DFT results

1. trigonal LaHfNbO6 (space group P-31c, trigonal), biaxially strained by +0.5% in the (0001) plane: r2SCAN-L volume 14 Å³ per atom
2. chalcopyrite AgAlS2 (space group I-42d), -1.2% biaxial strain in the (110) plane: HSE06 theoretical band gap 3.2 eV [observed: AgAlS2 (I-42d): band gap = 3.19 eV (the energy of the direct band-edge exciton, at 300 K, by thermoreflectance spectroscopy, on a single crystal)]